Calculated properties

trigonal Ta-W-Os compound Ta3W2Os (P-3m1) / r²SCAN / volume: 16.5 Å³ per atom
orthorhombic Ba2PdO3 (barium palladium oxide) (Immm) / rev-vdW-DF2 / volume: 17.4 Å³ per atom [lab value: volume 17.39 Å³/atom (diffraction)]
barite-type CrBaO4, non-spin-polarized / r²SCAN+U / volume: 15.4 Å³ per atom [lab value: CrBaO4 (Pnma): volume 15.38 Å³/atom (diffraction)]
orthorhombic SnVO4 (tin vanadium oxide) (Cmmm), gap: HSE06, wavelength: 225, period: 100, width: 30, height: 150 / Meep, on r²SCAN+U with the gap of HSE06 / wire-grid polarizer extinction ratio at 225 nm: 32.9 dB / wire-grid polarizer transmittance at 225 nm: 39 %
monoclinic NiV2O6 (nickel vanadium oxide) (C2/m) / r²SCAN+U (remark: without scattering by spins) / a-axis lattice thermal conductivity κ_lat at 300 K (r2SCAN+U, phonon BTE): 4.94 W/m·K / lattice thermal conductivity along the b axis at 300 K (BTE, r2SCAN+U): 6.65 W/m·K / r²SCAN+U Boltzmann transport lattice thermal conductivity κ_lat along [001] at 300 K: 4.27 W/m·K / lattice thermal conductivity along the most conductive direction at 300 K (BTE, r2SCAN+U): 6.65 W/m·K / directionally averaged isotopically pure lattice thermal conductivity κ_lat at 300 K from the Boltzmann transport equation with r²SCAN+U: 5.03 W/m·K
orthorhombic Ta2BC(101) slab (Cmcm) / r²SCAN / workfunction: 3.98 eV
monoclinic TmCa2SbO6 (P2_1/c) / HSE06 / calculated density: 6.05 g/cm3 / energy above the lowest-energy combination of other phases: -41 meV/atom
α-ZrSi (Pnma) / r²SCAN / highest Γ-point phonon frequency without LO–TO splitting: 396 cm^-1